DFT results

Crystal	Space group	Case	Functional	Result	expt.
post-perovskite MgGeO3	Cmcm	Zn substituting for Ge, 1 in 6	DD-RSH-CAM	theoretical widest gap near the Fermi level 2.494 eV; theoretical gap between filled and empty levels 2.298 eV; net spin moment of the cell 2 μB; largest spin moment on one atom 0.479 μB	undoped MgGeO3 (Pbca): optical gap = 5.68 eV (polycrystal, 295 K, diffuse reflectance)
cubic perovskite cesium cadmium fluoride	-	Al at the Cd position, 1 in 7	BEEF-vdW	theoretical widest gap near the Fermi level 3.633 eV; theoretical gap between filled and empty levels 0.000 eV	-